First-principles data

cubic calcium titanium oxide / DFT-r2SCAN / volume per atom 11.5 Å³/atom [experimental value: CaTiO3 (Pnma): volume = 11.18 Å³/atom (298 K, diffraction)]
tetragonal tungstic oxide (P4/ncc, tetragonal) / revPBE / volume per atom 14.6 Å³/atom [experimental value: volume = 13.74 Å³/atom (diffraction)]
TaCu (P4/nmm) / DFT-PBE / volume per atom 15.4 Å³/atom
defect chalcopyrite CdGa2Te4 (I-4) / DFT-PBEsol / volume per atom 31.4 Å³/atom [experimental value: volume = 31.32 Å³/atom (diffraction)]
K2AgF4 (potassium tetrafluoroargentate(II)) (C2/m, monoclinic) / DFT-PBE / volume per atom 17.9 Å³/atom [experimental value: K2AgF4 (Cmce): volume = 17.95 Å³/atom (200 K, diffraction)]
NaCl-type cadmium(II) sulfide / SevenNet-l3i5+D3(BJ) (machine-learned potential) / volume per atom 20.0 Å³/atom [experimental value: CdS (F-43m): volume = 24.81 Å³/atom (diffraction)]
half-Heusler ScNiBi / PET-OMat-S (machine-learned potential) / volume per atom 20.3 Å³/atom
ZrPt3Se8 (P2/m, monoclinic), pressurized to 4 GPa / GFN1-xTB (tight binding) / volume per atom 19.2 Å³/atom